Simulation summary

| compound | space group | system | method | remark | result | observed |
|---|---|---|---|---|---|---|
| In6WSSe4 | - | sheet | PBE+D3(BJ) | doubtful | work function φ 4.96 eV | - |
| SiTa | I-4m2 | - | DFT-LDA | - | average volume per atom 16.1 A^3/atom | - |
| WMo3N4 | C2/m, monoclinic | - | r2SCAN meta-GGA | - | shortest Mo–X distance (X in the first shell) 2.147 Å; longest Mo–neighbour distance in the first coordination sphere 2.219 Å | - |
| vanadium(IV) selenide | - | sheet | HSE06 hybrid DFT | - | max. atomic spin moment ms 1.299 μ_B | - |
| Mo4SSe7 | Pm, monoclinic | +1.2% axial strain in the [100] direction | HSE06@PBE | - | calculated lowest direct bandgap 1.501 eV | - |
| Li4ZrCO6 | C2, monoclinic | - | r2SCAN+rVV10 | - | CBM effective mass 1.47 m0 | - |
| cobalt monoxide | P42/mmc, tetragonal | - | GGA-PBE | - | density of electronic states g(E) within roughly 0.2 eV on either side of the Fermi level 1.227 states/eV per atom; mean carrier speed at the Fermi energy 1.442 10⁵ m/s; spin polarisation near the Fermi level -68.76 %; max. atomic spin moment ms 0.439 μ_B | CoO (rock salt, Fm-3m): ordered moment = 3.8 μB (for Co) |
| Ga3P2As | P3m1, trigonal | - | GGA-PBEsol | - | average volume per atom 20.9 A^3/atom | - |
| alpha-Ti | P63/mmc | +1.5% uniaxial strain along [0001] | DFT-LDA | - | lowest optical phonon frequency at Γ (imaginary shown as negative) 98.90 1/cm | - |
| TiCoZn2 | P4/mmm | - | SevenNet-0 (machine-learned potential) | without LO-TO splitting | highest optical phonon frequency at Γ 234 1/cm | - |
| CaTiO2Se | P3m1 | - | MACE-MPA-0 (machine-learned potential) | - | average volume per atom 15.2 A^3/atom | - |
| GeSi9 | I-4m2, tetragonal | +1.6% axial strain in the [100] direction | optB88-vdW | - | calculated lowest direct bandgap 0.444 eV | - |
| Mn6PtNiN2 | P4/mmm, tetragonal | - | PET-OMat-S (machine-learned potential) | without LO-TO splitting | highest optical phonon frequency at Γ 613 1/cm | - |
| Pb8SSe5Te2 | Pm, monoclinic | - | rev-vdW-DF2 | - | calculated lowest direct bandgap 0.277 eV | - |
| LiInS2 | Pna21 | - | GGA-PBE | without LO-TO splitting | highest optical phonon frequency at Γ 361 1/cm | highest zone-centre phonon = 400 cm⁻¹ (at room temperature, by infrared reflectivity, on a single crystal) |
| GeSi5N8 | Pm, monoclinic | +1.5% axial strain in the [010] direction | GFN1-xTB (tight binding) | - | CBM effective mass 0.87 m0 | - |